{"formula": "Fe2AsO5", "sg": "No. 141", "xc": "a learned potential, on a structure that the potential relaxed and DFT didn't", "V_MLIP (MLIP-relaxed geometry, not DFT-relaxed) [A^3/atom]": 12.03, "energy of formation ΔEf from a machine-learned interatomic potential at the geometry optimized with that potential rather than DFT [eV atom⁻¹]": -1.579, "energy relative to competing phases from a machine-learning potential, on a geometry optimized with the potential but not with DFT [meV per atom]": 58}
{"formula": "Rb2MnTe2", "sg": "No. 72", "xc": "GGA-PBE", "crystallographic density Dx [g/cm^3]": 3.97, "energy above the lowest-energy combination of other phases [meV per atom]": -33, "E_coh [eV atom⁻¹]": 2.84}
{"formula": "Ag2SiP2", "sg": "No. 122", "xc": "HSE", "theoretical VBM–CBM gap [eV]": 0.63}
{"formula": "Sb2Te3", "sg": "P4/m", "xc": "r2SCAN+D4", "crystallographic density Dx [g/cm^3]": 6.58, "energy above the lowest-energy combination of other phases [meV per atom]": 278, "N(EF) [per eV per atom]": 0.58, "experiment": "Sb2Te3 (tetradymite structure, R-3m): density = 6.51 g/cm³ (from X-ray cell)"}
{"formula": "NaLi3SiS4", "sg": "Aea2", "xc": "r2SCANh", "mean atomic volume [A^3/atom]": 20.7}
{"formula": "U2TiO6", "sg": "C2/c", "xc": "r2SCAN+U", "formation energy per atom [eV atom⁻¹]": -3.55}
{"formula": "PdPt2Ag", "sg": "No. 166", "xc": "r²SCAN", "center of gravity of the occupied Ag d-projected DOS [eV]": -4.44}
{"formula": "AsHBr2", "sg": "No. 4", "xc": "rVV10", "magnetic moment per atom [μB/atom]": 0.00}
{"formula": "Fe6Co9Cu", "sg": "No. 123", "xc": "r²SCAN", "magnetic moment per atom [μB/atom]": 2.10}
{"formula": "CaMgAgAu", "sg": "No. 216", "xc": "r²SCAN", "K0 [GPa]": 60}
{"formula": "La2NiVO6", "sg": "P21/c", "xc": "r2SCAN+U", "max. atomic moment [μ_B]": 1.68, "saturation magnetisation μ_0M_s [T]": 0.29, "energetic preference for ferromagnetism over the lowest-lying alternative ordering [meV per magnetic atom]": 1}
{"formula": "NaMgPtSi", "sg": "No. 186", "xc": "r²SCAN", "formation energy per atom [eV atom⁻¹]": -0.52}
{"formula": "Cs2PbHgF6", "sg": "No. 225", "xc": "r²SCAN", "mean atomic volume [A^3/atom]": 20.8}
{"formula": "Ra2AcBiO6", "sg": "No. 12", "xc": "r²SCAN", "crystallographic density Dx [g/cm^3]": 8.94, "energy above the lowest-energy combination of other phases [meV per atom]": -76, "E_coh [eV atom⁻¹]": 5.06}
{"formula": "Tl10SeI8", "sg": "No. 1", "xc": "GGA-PBE", "theoretical VBM–CBM gap [eV]": 1.46}
{"formula": "ZnAl2Te4", "sg": "Pmm2", "xc": "r2SCAN+rVV10", "magnetic moment per atom [μB/atom]": 0.00}
{"formula": "KCo3O4", "sg": "No. 31", "xc": "r2SCAN+U", "max. atomic moment [μ_B]": 2.76, "saturation magnetisation μ_0M_s [T]": 0.22, "energetic preference for ferromagnetism over the lowest-lying alternative ordering [meV per magnetic atom]": -87.7}
{"formula": "CoFe3Al2O8", "sg": "No. 20", "xc": "r2SCAN+U", "theoretical Eg^dir [eV]": 2.20}
{"formula": "LaPdAl", "sg": "No. 189", "xc": "r²SCAN", "mean atomic volume [A^3/atom]": 22.0}
{"formula": "FeP2O7", "sg": "No. 5", "xc": "r2SCAN+U", "mean atomic volume [A^3/atom]": 11.6}
{"formula": "TiNb2InB4", "sg": "No. 187", "xc": "GGA-PBE", "magnetic moment per atom [μB/atom]": 0.00}
{"formula": "Li2ZnCl4", "sg": "I-4", "xc": "r²SCAN", "ion-clamped dielectric constant (r²SCAN)": 2.58}
{"formula": "LiBe2AlO4", "sg": "No. 164", "xc": "r²SCAN", "K0 [GPa]": 182}
{"formula": "CsCrS2", "sg": "R-3m", "xc": "r²SCAN", "mean atomic volume [A^3/atom]": 23.1}
{"formula": "BaMnS2", "sg": "Cmcm", "xc": "a test of r2SCAN+rVV10's magnetic order (no splitting calculated)", "average altermagnetic spin splitting (HSE06) [eV]": 0.000}
{"formula": "ThIrPdPt", "sg": "No. 47", "xc": "r²SCAN", "magnetic moment per atom [μB/atom]": 0.00}
{"formula": "Au4SeS", "sg": "No. 215", "xc": "HSE", "theoretical Eg^dir [eV]": 3.07}
{"formula": "RbKMo2F6", "sg": "I4/mmm", "xc": "r2SCAN+U", "magnetic moment per atom [μB/atom]": 0.00}
{"formula": "LaPdHg", "sg": "No. 189", "xc": "r²SCAN", "K0 [GPa]": 82}
{"formula": "RbFeO2", "sg": "No. 61", "xc": "r2SCAN+U", "mean atomic volume [A^3/atom]": 16.8, "experiment": "volume = 16.86 Å³/atom (298 K, diffraction)"}
{"formula": "Zr6HgCd", "sg": "No. 123", "xc": "r2SCAN+rVV10", "formation energy per atom [eV atom⁻¹]": -0.12}
{"formula": "FeTcF7", "sg": "No. 2", "xc": "r2SCAN+U", "crystallographic density Dx [g/cm^3]": 4.28}